Computed values

Formula & Space group & Case & Functional & Remark & Result & observed \\
\hline
NbP2 & C2/m & (110) surface, 6.0 Å film & DFT-LDA & - & work function 5.20 eV & - \\
(110) Li1 Pb1 Rh1 Zr1 surface & F$\bar{4}$3m, #216 & 11.5 Å film & r2SCAN+SOC & - & surface energy σ 1.43 J/m2 & - \\
(110) Hf4 Mo1 Pd1 surface & P4/mmm, #123 & 11.7 Å film & r2SCAN+D3(BJ) & - & work function 4.24 eV & - \\
Ta8SeS3 & I4mm & - & r2SCAN+D3(BJ) & - & density of states N(E) averaged over approximately E$_F$ ± 0.4 eV 0.490 states/eV per atom; mixing enthalpy with respect to P4/nmm Ta$_2$Se and P4/nmm Ta$_2$S 4.563 meV/atom & - \\
LiNbO3-type MgTiO3 & R3c & Ca substituting for Ti, 1 in 8 & HSE06 hybrid DFT & - & calculated largest eigenvalue gap in the neighborhood of the Fermi level 2.591 eV; calculated energy gap between occupied and unoccupied states 1.964 eV; total spin magnetic moment of the cell 2 Bohr magnetons; maximum local spin moment 0.617 Bohr magnetons & undoped MgTiO3 (R-3): band gap 3.7 eV (298 K) \\
Nb3 Pt2 Ti4 & P$\bar{3}$m1, #164 & - & PET-OMat-S (machine-learned potential) & - & volume 16.4 Å³/atom & - \\
Cd1 Lu4 Pt1 & F$\bar{4}$3m, #216 & - & HSE06 hybrid DFT & - & calculated energy gap between occupied and unoccupied states 0.000 eV & - \\
(110) Nb1 Pd3 Zr4 surface & P4/mmm, #123 & 7.2 Å film & r2SCAN+D3(BJ) & - & work function 3.99 eV & - \\
Al4 In3 N8 Sc1 & C2, #5 & C atom occupying a N lattice site (site 1 of 4), 1 in 16 & HSE06 hybrid DFT & - & calculated largest eigenvalue gap in the neighborhood of the Fermi level 1.088 eV; calculated energy gap between occupied and unoccupied states 0.883 eV; total spin magnetic moment of the cell 1 Bohr magnetons; maximum local spin moment 0.416 Bohr magnetons & - \\
YbPdPb & P-62m & Au substituting for Pd (next to 3 Pb and 6 Yb), 16.7% Au & DFT (PBEsol) & doubtful: the average over energy may be far from the value at the Fermi level itself, and can even change the other way & density of states N(E) averaged over approximately E$_F$ ± 0.4 eV 4.568 states/eV per atom & - \\
La1 Se8 Zr4 & R$\bar{3}$m, #166 & - & r2SCAN meta-GGA & - & unit-cell parameter a 7.592 Å; lattice constant c 21.25 Å & - \\
YPt2Cu & I4/mmm & (100) surface, 6.1 Å film & HSE03 & doubtful & density of states N(E) averaged over approximately E$_F$ ± 0.2 eV 0.374 states/eV per atom & - \\
BiGaO3 & R-3 & (11-20) surface, 7.8 Å film & HSE06 hybrid DFT & - & calculated smallest valence-to-conduction band gap at the same k-point 4.356 eV & - \\
Hf3 Mn2 Pd1 & P4/mmm, #123 & - & r2SCAN meta-GGA & - & volume 16.3 Å³/atom & - \\
cotunnite (PbCl$_2$) & Pnma, #62 & (110) face, 7.2 Å film & HSEsol & - & calculated smallest valence-to-conduction band gap at the same k-point 4.374 eV & PbCl2 (Pnma): band gap 4.86 eV (probably a direct gap, at an unstated temperature, from optical spectra, on microcrystals embedded in NaCl) \\
Ga3AlPAs3 & Pmm2 & - & DFT (PBEsol) & - & direction-averaged hole mass m$_h$ (harmonic mean) 0.150 m_0 & - \\
(110) Cd1 Se4 Sn3 surface & P4/mmm, #123 & 11.8 Å film & HSE06 hybrid DFT & - & CBM depth below vacuum 3.77 eV & - \\
Ga1 N1 Zr2 & R3m, #160 & - & TM & doubtful: it includes the strain energy of another functional's geometry & ΔH$_f$ -1.24 eV per atom & - \\
HfZr2TaS8 & C2/m & P substituting for S (site 3 of 4), 1 in 16 & PET-OMat-S (machine-learned potential) & doubtful: it includes the strain energy of another functional's geometry & ΔE$_{sub}$ 2.38 eV & - \\
Fe6 Ga1 Ge1 & P$\bar{6}$m2, #187 & - & vdW-DF-cx & - & density of states N(E) averaged over approximately E$_F$ ± 0.4 eV 0.773 states/eV per atom; spin polarisation in the vicinity of the Fermi level -21.52 %; maximum local spin moment 2.199 Bohr magnetons & - \\
B4NP2As & Cm & (010) surface, 6.1 Å film & HSE06 hybrid DFT & - & ionisation energy 6.14 eV & - \\
Ag3 Ir1 Sc4 & R$\bar{3}$m, #166 & neutral missing Sc atom (next to 5 Ag, 3 Ir and 6 Sc), 32-atom cell, from the pure elements & optB88-vdW & doubtful: it includes the strain energy of another functional's geometry & energy of formation 2.39 eV & - \\
Mn1 O4 W1 & P$\bar{1}$, #2 & Cr atom occupying a Mn lattice site, 1 in 6 & r2SCAN meta-GGA & - & density of states N(E) averaged over approximately E$_F$ ± 0.4 eV 0.089 states/eV per atom; spin polarisation in the vicinity of the Fermi level 16.38 %; total spin magnetic moment of the cell 1.944 Bohr magnetons; maximum local spin moment 4.238 Bohr magnetons & - \\
(100) Al1 B2 N2 P1 surface & I$\bar{4}$m2, #119 & 7.4 Å film & HISS & - & ionisation energy 5.10 eV & - \\
(11$\bar{2}$0) I1 K1 O6 Pt1 surface & P312, #149 & 7.8 Å film & DFT (PBEsol) & - & ionisation energy 6.27 eV & - \\
As6 In8 P1 Sb1 & Fmm2, #42 & neutral missing In atom (next to 3 As and 1 Sb), 32-atom cell, from the pure elements & HSE06 hybrid DFT & doubtful: it includes the strain energy of another functional's geometry & energy of formation 3.92 eV & - \\
Ca1 Ga2 Ni1 Ru1 & I$\bar{4}$m2, #119 & - & DFT (PBEsol) & - & calculated E$_{gap}$ 0.00 eV & - \\
Al2 Ni1 Pt1 & I$\bar{4}$m2, #119 & Zn atom occupying a Pt lattice site, 1 in 9 & r2SCAN meta-GGA & - & ΔE$_{sub}$ 1.74 eV & - \\
TiNb2Si2 & P4/mbm & Al substituting for Si, 1 in 12 & PET-OMat-S (machine-learned potential) & - & ΔE$_{sub}$ 0.84 eV & - \\
Si1 Zr2 & I4/mcm, #140 & Li atom occupying a Si lattice site, 1 in 8 & r2SCAN meta-GGA & - & unit-cell parameter a 6.620 Å; lattice constant c 5.347 Å; ⟨d⟩ from the doped site to its 10 NNs 2.835 Å; volume change per atom 0.660 % & - \\
Rb2LiVS4 & Fddd & (010) surface, 6.5 Å film & HSE06 hybrid DFT & - & CBM depth below vacuum 2.77 eV & - \\
K2NaI3 & Immm & - & SCAN+rVV10 & - & direction-averaged hole mass m$_h$ (harmonic mean) 1.057 m_0 & - \\